tetragonal TlKH$_{2}$F$_{4}$ (I422, no. 97); mBJ; theoretical energy band gap 6.73 eV
TiRhGa (P63/mmc); HSE06; theoretical energy band gap 0.00 eV
tetragonal Ga$_{3}$Co$_{2}$Mn (P4/mmm, no. 123); HSE06; theoretical energy band gap 0.00 eV
AuRhS2 (R-3m); WC; theoretical energy band gap 0.65 eV
orthorhombic Mg$_{2}$BaO$_{3}$ (Immm, no. 71); GW (G₀W₀@PBEsol); theoretical energy band gap 4.98 eV
hexagonal Ba$_{3}$B$_{2}$Ti$_{3}$O$_{12}$ (P-62m, no. 189), (0001) in-plane biaxial strain of +1.6%; HISS; theoretical energy band gap 4.50 eV
trigonal Sr$_{2}$CN$_{2}$F$_{2}$ (P-3m1, no. 164); HSE06; theoretical energy band gap 4.97 eV
CrB-type vanadium monoboride (Cmcm, no. 63), ε = -2.4% along [010], all other strain components zero; HSE06; theoretical energy band gap 0.00 eV [experiment: unstrained VB (Cmcm): band gap = 0 eV (metallic, no gap)]
As2Se2IBr (Pm); r2SCAN+D3(BJ); theoretical energy band gap 1.29 eV
rocksalt yttrium nitride (Fm-3m, no. 225); HSE06; theoretical energy band gap 1.08 eV [experiment: band gap = 1.5 eV]
tetragonal RhFeSrP$_{2}$ (I-4m2, no. 119); PBEsol+DMFT; theoretical energy band gap 0.00 eV
tetragonal ordered Al$_{0.5}$Ga$_{0.5}$NbSb (P-4m2, no. 115); LDA; theoretical energy band gap 0.00 eV
monoclinic Cd$_{3}$CaF$_{4}$Cl$_{4}$ (Pm, no. 6); LC-ωPBE; theoretical energy band gap 10.34 eV
hexagonal Ga$_{2}$PtRhTi$_{2}$ (P-6m2, no. 187), (0001) in-plane biaxial strain of +1.6%; HSE06; theoretical energy band gap 0.00 eV
hexagonal platinum disulfide (P6$_{3}$mc, no. 186); r2SCAN; theoretical energy band gap 1.10 eV [experiment: PtS2 (P-3m1): band gap = 0.7 eV (powder, quoted from Hulliger)]
rhombohedral TiCdN$_{2}$ (R-3m, no. 166), keeping the CdHfN$_{2}$ lattice; N12-SX; theoretical energy band gap 1.69 eV
monoclinic SnCdCu$_{2}$SSe$_{3}$ (Cm, no. 8), uniaxial [010] strain of +3%; optPBE-vdW; theoretical energy band gap 0.00 eV
Ba2ZrGeO6 (P4/mmm); DD-r2SCANH; theoretical energy band gap 4.14 eV
Zn4Al (Cmmm), on the lattice of Au4Al; HSE06; theoretical energy band gap 0.00 eV
orthorhombic ordered K$_{0.5}$Li$_{2.5}$H$_{2}$At (C222, no. 21); HSE06; theoretical energy band gap 4.11 eV
monoclinic PbSnAg$_{2}$Br$_{6}$ (Cm, no. 8), (001) in-plane biaxial strain of +2%; TASK; theoretical energy band gap 3.70 eV
wurtzite indium antimonide; r2SCAN+D4+SOC; theoretical energy band gap 0.00 eV [experiment: InSb (F-43m): band gap = 0.16 eV]
Cd5STe4 (I-4); HSE06; theoretical energy band gap 1.52 eV
tetragonal AlZn$_{2}$La$_{3}$ (P4/mmm, no. 123); SG4; theoretical energy band gap 0.00 eV
tetragonal NiFe$_{2}$Mn (I4/mmm, no. 139), (001) in-plane biaxial strain of +1%; PBEsol+DMFT; theoretical energy band gap 0.00 eV
M-yttrium tantalate (C2/c, no. 15), under 4.5 GPa pressure; PBEsol; theoretical energy band gap 4.05 eV [experiment: YTaO4 (C2/c) at ambient pressure: band gap = 5.0 eV (transmittance)]
rhombohedral YFrSe$_{2}$ (R-3m, no. 166), ε = +1.6% along [11-20], all other strain components zero; ωB97X; theoretical energy band gap 7.04 eV
monoclinic BiIn$_{2}$SbS$_{4}$ (P2/m, no. 10); HISS; theoretical energy band gap 0.26 eV
monoclinic Pd$_{2}$B (C2/m, no. 12); r2SCAN-L; theoretical energy band gap 0.00 eV
GaAl3N3As (Cm), at 8 GPa; PBEsol; theoretical energy band gap 0.00 eV
orthorhombic Zn$_{2}$HgSSe$_{2}$ (Imm2, no. 44); TASK; theoretical energy band gap 1.63 eV
rhombohedral magnesium cyanamide (R-3m, no. 166), +2% (0001) biaxial strain, out-of-plane dimension fixed; PBEsol; theoretical energy band gap 3.75 eV